{"formula": "C8H2Br4O4", "sg": "C2/m", "xc": "SevenNet-0+D3(BJ) (machine-learned potential)", "lowest optical phonon at the zone centre (negative if imaginary) [cm⁻¹]": 38.59}
{"formula": "tetragonal Hf5 Sb4", "sg": "I4/m", "xc": "DFT (PBEsol)", "volume [Å³/atom]": 24}
{"formula": "RbK4CuSb2", "sg": "R-3m", "xc": "HSE06 hybrid DFT", "calculated band gap [eV]": 1.4}
{"formula": "tetragonal cesium silver bismuth chloride", "sg": "P4/mmm", "case": "P4/mmm ordered phase, 33% dissimilar pairs", "xc": "DFT (PBEsol)", "calculated band gap [eV]": 0.0, "experiment": "Cs2AgBiCl6 (elpasolite (double perovskite), Fm-3m): band gap 2.77 eV (powder, indirect)"}
{"formula": "LaGaBi2", "sg": "P6/mmm", "xc": "DFT (PBEsol)", "volume [Å³/atom]": 29, "experiment": "volume 29.10 Å³/atom (295 K, diffraction)"}
{"formula": "cubic potassium hexafluoroaluminate", "sg": "Fm3̄m", "case": "(001) biaxial strain, ε = -1%", "xc": "HSEsol", "calculated band gap [eV]": 8.5}
{"formula": "rhombohedral I2 Se1 Sr2", "sg": "R3̄m", "xc": "BEEF-vdW", "lowest optical phonon at the zone centre (negative if imaginary) [cm⁻¹]": 40.83}
{"formula": "GeSe2", "sg": "Fdd2", "case": "+5.4% shear strain between [100] and [010]", "xc": "r2SCAN meta-GGA", "calculated smallest direct gap [eV]": 1.893, "experiment": "unstrained GeSe2 (P21/c): band gap 2.5 eV (crystalline)"}